As measured, undoped GeO2 (rutile, P42/mnm) has a band gap of 4.68 eV (10 K, optical absorption). We ran DD-RSH-CAM on Pt substituting for Ge in α-PbO2-type GeO2 [Pbcn] (1 in 16) and found that its calculated widest DOS gap near the Fermi level EF is 5.271 eV and its calculated energy gap between occupied and unoccupied states is 5.271 eV.
When monoclinic scandium indium aluminum nitride (Sc3InAl2N6) [Pm] is calculated with DD-RSH-CAM, the calculated widest DOS gap near the Fermi level EF is 2.722 eV and the calculated energy gap between occupied and unoccupied states is 2.722 eV.
We ran RS-DDH on tetragonal magnesium carbide (MgC2) [P42/mnm] and found that its calculated widest DOS gap near the Fermi level EF is 4.580 eV and its calculated energy gap between occupied and unoccupied states is 4.580 eV.
When monoclinic sodium nickel lead oxide (Na2NiPbO4) [P2/m] is calculated with HSEsol (remark: doubtful), the calculated widest DOS gap near the Fermi level EF is 2.003 eV.
In experiments on undoped SiO2 (hexagonal, P3121), the band gap is 8.9 eV (direct). When Se substituting for Si in alpha-quartz SiO2 [P3221] (1 in 9) is calculated with B1WC, the calculated widest DOS gap near the Fermi level EF is 5.470 eV and the calculated energy gap between occupied and unoccupied states is 5.470 eV.
We ran DFT-HSE06 on a neutral vacant Na site in trigonal sodium lithium beryllium arsenide (NaLiBe2As2) [P-3m1] (calculated in a cell of 54 atoms) and found that its calculated widest DOS gap near the Fermi level EF is 2.057 eV and its calculated energy gap between occupied and unoccupied states is 0.000 eV.
We ran DD-RSH-CAM on monoclinic gallium iodide (GaI2) [C2] and found that its calculated widest DOS gap near the Fermi level EF is 4.380 eV and its calculated energy gap between occupied and unoccupied states is 4.380 eV.
We ran TASK on Sr3MoO6 [R-3] and found that its calculated widest DOS gap near the Fermi level EF is 3.465 eV and its calculated energy gap between occupied and unoccupied states is 3.465 eV.
Experimentally, undoped CrSi2 (C40, P6222) has a band gap of 0.35 eV (thermal gap, resistivity and Hall effect). We ran DFT-HSE06 on a Cu substitutional on Cr in hexagonal CrSi2 (1 out of 9) and found that its calculated widest DOS gap near the Fermi level EF is 0.294 eV and its calculated energy gap between occupied and unoccupied states is 0.000 eV.
When orthorhombic Ga2GeO5 [Pnnm] is calculated with DFT (LDA), the calculated widest DOS gap near the Fermi level EF is 2.540 eV and the calculated energy gap between occupied and unoccupied states is 2.540 eV.
In the lab, undoped CsIO3 (R3m) shows a band gap of 4.2 eV (powder). We ran DFT-PBEsol on S substituting for O (5-fold site) in CsIO3 [Pmn21] (1 in 18) (remark: doubtful: it relaxed to a cell whose proportions differ from the given one's by over 8%) and found that its calculated widest DOS gap near the Fermi level EF is 2.516 eV and its calculated energy gap between occupied and unoccupied states is 2.516 eV.
When a Br substitutional on Se (site 1 of 6) in a sheet of WMo4S4Se6 (1 out of 12) is calculated with HISS, the calculated widest DOS gap near the Fermi level EF is 1.178 eV and the calculated energy gap between occupied and unoccupied states is 0.000 eV.
In experiments on GaSe (P63/mmc), the band gap is 1.94 eV (photoconductivity onset). We ran DD-r2SCANH on β-GaSe and found that its calculated widest DOS gap near the Fermi level EF is 2.147 eV and its calculated energy gap between occupied and unoccupied states is 2.147 eV.
When a Ge substitutional on P in trigonal LaCrP2O8 [P-3] (1 out of 6) is calculated with DFT-r2SCAN, the calculated widest DOS gap near the Fermi level EF is 3.027 eV and the calculated energy gap between occupied and unoccupied states is 0.000 eV.
We ran r2SCANh on a neutral vacant S site (6-fold site) in monoclinic Sb2STe2 [Cm] (calculated in a cell of 30 atoms) (remark: doubtful) and found that its calculated widest DOS gap near the Fermi level EF is 0.225 eV and its calculated energy gap between occupied and unoccupied states is 0.225 eV.
We ran DSH on N substituting for O (next to 2 Sc) in La3ScO6 [Amm2] (1 in 18) and found that its calculated widest DOS gap near the Fermi level EF is 3.593 eV, its calculated energy gap between occupied and unoccupied states is 3.593 eV, its total magnetization of the cell is 1 μ_B and its maximum spin magnetic moment on a single atom is 0.739 μ_B.
When a Ga substitutional on In in monoclinic Ag2In2Se3Te [C2] (1 out of 8) is calculated with PBE0+SOC, the calculated widest DOS gap near the Fermi level EF is 1.542 eV and the calculated energy gap between occupied and unoccupied states is 1.542 eV.
We ran DFT-HSE06 on a Te substitutional on Se (site 2 of 5) in trigonal Zr2Sn2S3Se5 [P3m1] (1 out of 20) and found that its calculated widest DOS gap near the Fermi level EF is 0.631 eV and its calculated energy gap between occupied and unoccupied states is 0.631 eV.
When a neutral Cd interstitial in Cd3B2O6 [P-1] (44-atom cell) is calculated with DFT-HSE06, the calculated widest DOS gap near the Fermi level EF is 1.955 eV and the calculated energy gap between occupied and unoccupied states is 1.955 eV.
When K2WO3S [P-1] is calculated with DFT-r2SCAN, the calculated widest DOS gap near the Fermi level EF is 3.866 eV and the calculated energy gap between occupied and unoccupied states is 3.866 eV.
When a N substitutional on O (next to 2 Ge and 1 Ti) in orthorhombic HfTiGe2O8 [Pmmm] (1 out of 32) is calculated with DFT-HSE06, the calculated widest DOS gap near the Fermi level EF is 3.030 eV, the calculated energy gap between occupied and unoccupied states is 3.030 eV, the total magnetization of the cell is 1 μ_B and the maximum spin magnetic moment on a single atom is 0.750 μ_B.
When a Sn substitutional on P in tetragonal Cd2GeSiP4 [I-4] (1 out of 20) is calculated with DSH (remark: doubtful: the k-mesh, or the interpolation on it, may be too coarse), the calculated widest DOS gap near the Fermi level EF is 0.729 eV and the calculated energy gap between occupied and unoccupied states is 0.729 eV.
We ran DFT-HSE06 on a neutral Ni vacancy in HNiOF [R3m] (28-atom cell) and found that its calculated widest DOS gap near the Fermi level EF is 3.452 eV, its calculated energy gap between occupied and unoccupied states is 0.479 eV, its total magnetization of the cell is 10 μ_B and its maximum spin magnetic moment on a single atom is 1.677 μ_B.
When rhombohedral GaAl4P2As3 [R3m] is calculated with DD-RSH-CAM, the calculated widest DOS gap near the Fermi level EF is 2.276 eV and the calculated energy gap between occupied and unoccupied states is 2.276 eV.
We ran HSE12 on orthorhombic K4Ag2SbBi [Amm2] and found that its calculated widest DOS gap near the Fermi level EF is 1.821 eV and its calculated energy gap between occupied and unoccupied states is 1.821 eV.
We ran DFT-HSE06 on a Sr substitutional on K (site 1 of 2) in rhombohedral K2TlAsCl6 [R3] (1 out of 6) and found that its calculated widest DOS gap near the Fermi level EF is 1.745 eV, its calculated energy gap between occupied and unoccupied states is 0.846 eV, its total magnetization of the cell is 1 μ_B and its maximum spin magnetic moment on a single atom is 0.430 μ_B.
When neutral interstitial Mo in trigonal molybdenum zinc indium fluoride (MoZnInF6) [P312] (calculated in a cell of 27 atoms) is calculated with DD-RSH-CAM, the calculated widest DOS gap near the Fermi level EF is 4.084 eV, the calculated energy gap between occupied and unoccupied states is 4.084 eV, the total magnetization of the cell is 13 μ_B and the maximum spin magnetic moment on a single atom is 2.507 μ_B.
When GaAl5P3As3 [Pm] is calculated with DFT-HSE06, the calculated widest DOS gap near the Fermi level EF is 2.056 eV and the calculated energy gap between occupied and unoccupied states is 2.056 eV.
When hexagonal Ba2TlPCl2 [P-6m2] is calculated with AM05, the calculated widest DOS gap near the Fermi level EF is 0.745 eV and the calculated energy gap between occupied and unoccupied states is 0.745 eV.
When a P substitutional on Se in orthorhombic Cd3Se2Te [Imm2] (1 out of 10) is calculated with DFT-HSE06, the calculated widest DOS gap near the Fermi level EF is 1.284 eV and the calculated energy gap between occupied and unoccupied states is 0.000 eV.
We ran DFT-r2SCAN on a Cl substitutional on Se (site 2 of 5) in triclinic Cd5ZnSe5Te [P1] (1 out of 10) and found that its calculated widest DOS gap near the Fermi level EF is 1.011 eV and its calculated energy gap between occupied and unoccupied states is 0.000 eV.
When GaP (wurtzite, P63mc) is measured, the band gap is 2.13 eV (nanostructure, 4 K). We ran DFT (LDA) on a Cu substitutional on Ga in wurtzite GaP (1 out of 18) and found that its calculated widest DOS gap near the Fermi level EF is 1.134 eV and its calculated energy gap between occupied and unoccupied states is 0.000 eV.